When BaSrIn4P4 in P-3m1 is calculated with PET-OMat-S (machine-learned potential), the shear modulus (Hill average) is 32.63 GPa, the Young's modulus (Hill average) is 79.94 GPa, the elastic constant C11 is 90.14 GPa, the elastic constant C12 is 26.06 GPa, the elastic constant C13 is 27.45 GPa and the elastic constant C33 is 93.89 GPa.
We ran SevenNet-0 (machine-learned potential) on PdMg in Pm3̄m (cell parameters taken from MgAg) and found that its shear modulus (Hill average) is 14.63 GPa, its Young's modulus (Hill average) is 39.93 GPa, its elastic constant C11 is 62.30 GPa, its elastic constant C12 is 42.50 GPa and its elastic constant C44 is 19.02 GPa.
When ZnPbPAs in P3m1 is calculated with MACE-MPA-0 (machine-learned potential), the shear modulus (Hill average) is 13.69 GPa, the Young's modulus (Hill average) is 35.50 GPa, the elastic constant C11 is 89.23 GPa, the elastic constant C12 is 37.77 GPa, the elastic constant C13 is 13.41 GPa and the elastic constant C33 is 22.93 GPa.
We ran PET-OMat-S (machine-learned potential) on PtTi₂ZrSi₄ in Pm and found that its shear modulus (Hill average) is 51.42 GPa and its Young's modulus (Hill average) is 134.8 GPa.
We ran PET-MAD-S 1.6 (machine-learned potential) on SnGeSi₁₄ in P4̄2m and found that its shear modulus (Hill average) is 50.55 GPa, its Young's modulus (Hill average) is 125.7 GPa, its elastic constant C11 is 131.1 GPa, its elastic constant C12 is 56.73 GPa, its elastic constant C13 is 57.06 GPa and its elastic constant C33 is 130.7 GPa.
We ran DFT (PBEsol) on CaSrSbI in Pmmm (remark: doubtful) and found that its shear modulus (Hill average) is 18.62 GPa, its Young's modulus (Hill average) is 46.54 GPa, its Poisson's ratio (Hill average) is 0.250, its longitudinal speed of sound in a polycrystal is 3.507 km/s, its transverse speed of sound in a polycrystal is 2.026 km/s and its elastic Debye temperature is 205.8 K.
When PbZnTe2 in R-3m is calculated with MACE-MPA-0 (machine-learned potential), the shear modulus (Hill average) is 10.49 GPa, the Young's modulus (Hill average) is 29.23 GPa, the elastic constant C11 is 55.16 GPa, the elastic constant C12 is 43.66 GPa, the elastic constant C13 is 34.66 GPa and the elastic constant C33 is 73.39 GPa.
When NiPdGeSi in P4mm is calculated with PET-OMat-S (machine-learned potential), the shear modulus (Hill average) is 43.55 GPa, the Young's modulus (Hill average) is 118.4 GPa, the elastic constant C11 is 153.2 GPa, the elastic constant C12 is 134.3 GPa, the elastic constant C13 is 115.4 GPa and the elastic constant C33 is 241.0 GPa.
Experiment gives unstrained AlAs (F-43m) a shear modulus of 44 GPa and a Young's modulus of 116 GPa. When wurtzite aluminum arsenide in P6₃mc (cell parameters taken from GaAs) is calculated with PBE+D3(BJ), the shear modulus (Hill average) is 39.77 GPa, the Young's modulus (Hill average) is 100.1 GPa, the elastic constant C11 is 127.9 GPa, the elastic constant C12 is 46.50 GPa and the elastic constant C13 is 31.14 GPa.
When CdZn3Se4 in P3m1 is calculated with DFT (PBE), the shear modulus (Hill average) is 22.27 GPa, the Young's modulus (Hill average) is 58.54 GPa, the elastic constant C11 is 82.12 GPa, the elastic constant C12 is 39.18 GPa and the elastic constant C13 is 32.32 GPa.
We ran SevenNet-l3i5 (machine-learned potential) on NaLiTa2O6 in R32 and found that its shear modulus (Hill average) is 79.64 GPa, its Young's modulus (Hill average) is 199.4 GPa, its elastic constant C11 is 249.7 GPa, its elastic constant C12 is 57.32 GPa, its elastic constant C13 is 89.07 GPa and its elastic constant C33 is 238.2 GPa.
When Cd₆S₂SeTe₃ in Cm is calculated with Stillinger-Weber (force field), the shear modulus (Hill average) is 26.08 GPa and the Young's modulus (Hill average) is 66.43 GPa.
When Pt2LiIn in P4/mmm is calculated with MACE-MPA-0 (machine-learned potential), the shear modulus (Hill average) is 54.32 GPa, the Young's modulus (Hill average) is 142.3 GPa, the elastic constant C11 is 186.2 GPa, the elastic constant C12 is 99.84 GPa, the elastic constant C13 is 98.75 GPa and the elastic constant C33 is 160.7 GPa.
When TiAl3 (I4/mmm) is measured, the shear modulus is 93 GPa (tI8, polycrystal, average of single-crystal constants), the Young's modulus is 215 GPa, the C11 is 217.7 GPa (tetragonal, single crystal), the C12 is 57.7 GPa (tetragonal, single crystal), the C13 is 45.5 GPa (tetragonal, single crystal) and the C33 is 217.5 GPa (tetragonal, single crystal). When D022 titanium trialuminide is calculated with PET-MAD-S 1.6 (machine-learned potential), the shear modulus (Hill average) is 87.22 GPa, the Young's modulus (Hill average) is 201.8 GPa, the elastic constant C11 is 179.1 GPa, the elastic constant C12 is 77.74 GPa, the elastic constant C13 is 42.14 GPa and the elastic constant C33 is 200.9 GPa.
Measurements on PbTe (Fm-3m) find a shear modulus of 23.1 GPa, a Young's modulus of 54.1 GPa (300 K, ultrasonic pulse-echo), a C11 of 107.2 GPa (single crystal, 298 K, adiabatic), a C12 of 7.7 GPa (single crystal, 298 K, adiabatic), a C44 of 13 GPa (altaite, 298 K) and a Poisson's ratio of 0.256 (isotropic average of measured elastic constants). We ran PET-OMAD-S (machine-learned potential) on rock-salt lead telluride and found that its shear modulus (Hill average) is 19.66 GPa, its Young's modulus (Hill average) is 50.58 GPa, its elastic constant C11 is 114.5 GPa, its elastic constant C12 is 1.84 GPa, its elastic constant C44 is 7.91 GPa and its Poisson's ratio (Hill average) is 0.286.
When GaScN₂ in P4/mmm (cell parameters taken from ScInN₂) is calculated with DFT (LDA), the shear modulus (Hill average) is 90.16 GPa, the Young's modulus (Hill average) is 215.2 GPa, the elastic constant C11 is 293.9 GPa, the elastic constant C12 is -21.48 GPa, the elastic constant C13 is 87.23 GPa and the elastic constant C33 is 160.9 GPa.
We ran PET-OMat-S+D3(BJ) (machine-learned potential) on AgScBr₄ in P2/m and found that its shear modulus (Hill average) is 7.87 GPa, its Young's modulus (Hill average) is 20.55 GPa and its Poisson's ratio (Hill average) is 0.305.
We ran PET-OMat-S (machine-learned potential) on hexagonal lithium antimonide and found that its shear modulus (Hill average) is 24.19 GPa, its Young's modulus (Hill average) is 56.34 GPa, its elastic constant C11 is 71.74 GPa, its elastic constant C12 is 14.60 GPa, its elastic constant C13 is 0.89 GPa and its elastic constant C33 is 76.09 GPa.
When SnSiGe₂ in P4̄m2 is calculated with DFT (PBEsol), the shear modulus (Hill average) is 40.03 GPa, the Young's modulus (Hill average) is 99.46 GPa, the elastic constant C11 is 122.0 GPa, the elastic constant C12 is 27.45 GPa, the elastic constant C13 is 43.96 GPa and the elastic constant C33 is 104.0 GPa.
When Zn2NiO3 in P-3m1 is calculated with PET-OMat-S (machine-learned potential), the shear modulus (Hill average) is 66.42 GPa, the Young's modulus (Hill average) is 176.7 GPa, the elastic constant C11 is 274.6 GPa, the elastic constant C12 is 131.4 GPa, the elastic constant C13 is 116.9 GPa and the elastic constant C33 is 278.2 GPa.
When VCrF₆Cl₂ in Fm3̄m is calculated with PET-OMat-S (machine-learned potential), the shear modulus (Hill average) is 19.49 GPa, the Young's modulus (Hill average) is 54.96 GPa, the elastic constant C11 is 135.3 GPa, the elastic constant C12 is 84.93 GPa and the elastic constant C44 is 16.40 GPa.
In experiments on C (Fd-3m), the shear modulus is 535 GPa (diamond), the Young's modulus is 1000 GPa (diamond, type IIa), the Poisson's ratio is 0.068 (diamond, isotropic-solid value) and the microindentation hardness is 8000 kgf/mm² (diamond, 50 g load). We ran GFN1-xTB (tight binding) on diamond (carbon) and found that its shear modulus (Hill average) is 508.3 GPa, its Young's modulus (Hill average) is 1156 GPa, its energy relative to the R-3m (form 1) structure is -213.6 meV/atom, its Poisson's ratio (Hill average) is 0.137 and its Vickers hardness (empirical estimate) is 76.75 GPa.
When Pb2Ge2SeTe3 in Pmmm is calculated with MACE-MPA-0 (machine-learned potential), the shear modulus (Hill average) is 24.28 GPa, the Young's modulus (Hill average) is 61.72 GPa, the Poisson's ratio (Hill average) is 0.271, the longitudinal speed of sound in a polycrystal is 3.326 km/s, the transverse speed of sound in a polycrystal is 1.865 km/s and the elastic Debye temperature is 198.1 K.
When LaYO₃ (lanthanum yttrium oxide) in P3m1 is calculated with DFT (PBE), the shear modulus (Hill average) is 30.77 GPa, the Young's modulus (Hill average) is 85.07 GPa, the elastic constant C11 is 206.1 GPa, the elastic constant C12 is 131.1 GPa and the elastic constant C13 is 78.97 GPa.